DFT (PBE) run on Mg₁₀TlGa in C2, monoclinic, (001) plane strained biaxially by -4.5%, remaining dimensions unchanged finished: DOS within ~0.4 eV of E_F = 0.371 states/eV per atom, E(ε) − E(0) = 27.79 meV per atom, average of the two in-plane principal stresses (tension taken as positive) = -4.848 GPa
r2SCAN meta-GGA run on Ni₅AuZn₆ in Pmmm, orthorhombic, uniaxially strained by +1% along [100] finished: DOS within ~0.4 eV of E_F = 0.320 states/eV per atom
RPBE run on WTiV₂O₈ in Pm, monoclinic finished: DOS within ~0.4 eV of E_F = 0.369 states/eV per atom, degree of spin polarisation around E_F = 75.05 %, maximum local spin moment = 1.555 μB
vdW-DF run on NbMo₅N₆ in C2/m, monoclinic finished: DOS within ~0.4 eV of E_F = 0.452 states/eV per atom
r2SCAN meta-GGA run on LaPdFeGe₂ in F222, orthorhombic, biaxially strained by -0.8% in the (001) plane finished: DOS within ~0.4 eV of E_F = 0.562 states/eV per atom, maximum local spin moment = 2.785 μB
WC run on TaNbIn2Se4 in P-6m2, at 4.5 GPa finished: DOS within ~0.4 eV of E_F = 0.339 states/eV per atom
r2SCAN meta-GGA run on tetracobalt nitride in Pm3̄m, cubic, treated as non-magnetic finished: DOS within ~0.4 eV of E_F = 2.119 states/eV per atom
DFT (PBEsol) run on GaB₅P₃As₃ in P3m1, trigonal, +1.5% strain along [0001], no Poisson relaxation finished: DOS within ~0.4 eV of E_F = 0.186 states/eV per atom
DFT-LDA run on TaWCrC in P6̄m2, hexagonal finished: DOS within ~0.4 eV of E_F = 0.767 states/eV per atom, ΔE relative to the P3̄m1 ordered structure (0% unlike pairs) = -1.725 meV per atom
rev-vdW-DF2 run on Ga₃B₃N₄P₂ in P3m1, trigonal finished: DOS within ~0.4 eV of E_F = 0.240 states/eV per atom
DFT (PBEsol) run on RhCo₃Ni₄Al₈ in P4/mmm, tetragonal, strained +1.5% in shear between [110] and [001] finished: DOS within ~0.4 eV of E_F = 0.505 states/eV per atom
DFT (PBE) run on monostrontium ruthenate in P4/mmm, tetragonal finished: DOS within ~0.4 eV of E_F = 0.605 states/eV per atom, maximum local spin moment = 1.128 μB; vs lab value: SrRuO3 (Pnma): ordered moment 1.4 μB (for Ru, neutron powder diffraction)
r2SCAN meta-GGA run on WRuO₄ in Pmmm, orthorhombic (remark: doubtful: the average over energy may be far from the value at the Fermi level itself, and can even change the other way) finished: DOS within ~0.4 eV of E_F = 0.465 states/eV per atom
DFT (PBEsol) run on HfW₂CN₂ in P3m1, trigonal, external pressure of 2 GPa finished: DOS within ~0.4 eV of E_F = 0.449 states/eV per atom
DFT (PBEsol) run on ordered Mo₀.₇₅W₀.₂₅O₂ in Immm, orthorhombic, external pressure of 20 GPa finished: DOS within ~0.4 eV of E_F = 0.276 states/eV per atom
DFT (PBEsol) run on Sn₂Si₄CGe₅ in Cm, monoclinic, external pressure of 6 GPa finished: DOS within ~0.4 eV of E_F = 0.129 states/eV per atom
r2SCAN meta-GGA run on CoNiSi₄ in Fd3̄m, cubic finished: DOS within ~0.4 eV of E_F = 0.166 states/eV per atom, energy per atom referenced to the R3̄m atomic arrangement = 0.014 meV per atom
DFT (PBE) run on TiRuPd2Si8 in Cmmm, at 12 GPa finished: DOS within ~0.4 eV of E_F = 0.339 states/eV per atom
SCAN run on vanadium(IV) oxide in Fm3̄m, cubic finished: DOS within ~0.4 eV of E_F = 0.631 states/eV per atom, degree of spin polarisation around E_F = 99.21 %, maximum local spin moment = 1.169 μB
r2SCAN meta-GGA run on B13C2 in R-3m, +1.5% biaxial strain in the (10-10) plane finished: DOS within ~0.4 eV of E_F = 0.205 states/eV per atom, E(ε) − E(0) = 5.416 meV per atom, average of the two in-plane principal stresses (tension taken as positive) = 7.877 GPa
DFT-LDA run on InB5N6 in P-6m2 (remark: doubtful) finished: DOS within ~0.4 eV of E_F = 0.088 states/eV per atom
r2SCAN meta-GGA run on Ti₃MoN₂ in C2, monoclinic finished: DOS within ~0.4 eV of E_F = 0.641 states/eV per atom
PBE+D3(BJ) run on SnZrGe₂Se₈ in Pmm2, orthorhombic finished: DOS within ~0.4 eV of E_F = 0.451 states/eV per atom
DFT-LDA run on C14 ScFe2 in P63/mmc, +1% biaxial strain in the (0001) plane finished: DOS within ~0.4 eV of E_F = 1.132 states/eV per atom, degree of spin polarisation around E_F = -4.20 %, maximum local spin moment = 1.282 μB